Simulation summary

When Al5Sc4Ba [#123] is calculated with r2SCAN, the D(E) averaged from about 0.2 eV below to about 0.2 eV above EF is 0.499 states/eV per atom.

When a neutral O interstitial in Li2CO3 [P63/mcm] (36-atom cell) is calculated with PBEsol, the calculated widest gap in the density of states around EF is 3.779 eV and the calculated energy gap between occupied and unoccupied states is 3.779 eV. Measurements on undoped Li2CO3 (C2/c) find an optical gap of 7.5 eV (roughly, between 7.1 and 7.6 eV by the onset's assumed shape, at 295 K, by reflection electron energy loss spectroscopy).

When NbGaO4 [#109] is calculated with HSEsol, the calculated band gap is 3.42 eV.

When Bi2Cd [#98] is calculated with r2SCAN+SOC (remark: doubtful), the D(E) averaged from about 0.4 eV below to about 0.4 eV above EF is 0.212 states/eV per atom.

We ran HSE06 on IrRhCuSi [F-43m] and found that its D(E) averaged from about 0.4 eV below to about 0.4 eV above EF is 0.239 states/eV per atom.

We ran PBEsol on a neutral vacant Ca site in HfCa6S8 [#225] (30-atom simulation cell, with respect to the elemental phases) and found that its E_f is 7.31 eV.

When a (100)-oriented film of Au6Pd2Hf (ca. 12 Å thick, in the ordered crystal's own setting) is calculated with HSEsol, the calculated band gap is 0.00 eV.

We ran r2SCAN+SOC on a neutral vacant Nb site (16-fold site) in Nb4Ta2Si5 [#15] (44-site supercell) and found that its D(E) averaged from about 0.4 eV below to about 0.4 eV above EF is 0.442 states/eV per atom.

When WCs2Br6(111) surface [#225] (12.2 Å thick film) is calculated with r2SCAN, the mean NN distance is 2.809 Å, the slab thickness d between the centres of the outermost atoms is 9.155 Å and the shortest interatomic distance d_min is 2.534 Å.

We ran r2SCAN on Zr at the Sc position (next to 1 Pd, 4 Rh and 3 Zn) in ZnPdRh2Sc4 [#166] (on 1 of 16 sublattice sites) and found that its lattice constant a is 4.611 Å, its c-axis lattice parameter is 22.68 Å, its average of the 8 shortest interatomic distances from the doping site is 2.806 Å and its relative change in mean atomic volume is 0.416 %.

When neutral antisite Co on the Rh sublattice (next to 6 La and 1 Pt) in PtCoRh2La6 [#146] (30-atom simulation cell, with respect to the elemental phases) is calculated with PET-OMat-S (machine-learned potential), the E_f is 1.42 eV.

When Sn substituting for Ge (9-fold site) in BaPd6Ge4 [P-6m2] (1 in 12) is calculated with MACE-MPA-0 (machine-learned potential), the energy of substitution is 0.01 eV.

When neutral antisite P on the As sublattice (site 1 of 5) in Ga6InP2As5 [#44] (28-site supercell) is calculated with r2SCAN50, the calculated widest gap in the density of states around EF is 3.676 eV and the calculated energy gap between occupied and unoccupied states is 3.676 eV.

When a neutral vacant In site in In4Au3 [#220] (Au-rich case, periodic cell with 28 atoms) is calculated with r2SCAN+SOC, the E_f is 0.40 eV.

When a neutral vacant U site in UCs2O2Cl4 [#12] (36-atom simulation cell, with respect to the elemental phases) is calculated with PBEsol, the E_f is 13.99 eV.

When a neutral vacant Al site in AlAu5Mg4 [#123] (40-atom simulation cell, with respect to the elemental phases) is calculated with r2SCAN (remark: doubtful), the E_f is 0.50 eV.

When Lu substituting for Sc in LaSc2Zn [P4/mmm] (1 in 16) is calculated with PET-OMat-S (machine-learned potential), the energy of substitution is -0.03 eV.

We ran r2SCANh on the neutral B interstitial in IrWHf2O8 [#65] (24-site supercell) and found that its calculated widest gap in the density of states around EF is 0.256 eV and its calculated energy gap between occupied and unoccupied states is 0.000 eV.

When the (010) surface of LaCoC2 [Amm2] (11.3 Å film) is calculated with PBEsol, the D(E) averaged from about 0.2 eV below to about 0.2 eV above EF is 0.345 states/eV per atom.

We ran mBEEF on W at the Nb position (6-fold site) in V2Nb2C3 [#160] (on 1 of 8 sublattice sites) (remark: doubtful: it includes the strain energy of another functional's geometry) and found that its energy of substitution is 1.33 eV.

We ran HSE06 on Au substituting for Cu (next to 7 Cu, 2 Ni and 3 Zn) in NiCu7Zn4 [P-1] (1 in 14) (remark: doubtful: it includes the strain energy of another functional's geometry) and found that its energy of substitution is -0.16 eV.

We ran HSE06 on MnRaSbF(101) surface [#129] (8.2 Å thick film) (remark: not the ground state; doubtful: it includes the strain energy of another functional's geometry) and found that its surface energy σ is 0.66 J m⁻².

We ran PBEsol on Ni2Co3Ru2(010) surface [#8] (5.3 Å thick film) and found that its electron work function is 4.97 eV.

We ran PBEsol+D3 on ordered CdSe0.25S0.75 [#215] and found that its calculated band gap is 1.08 eV.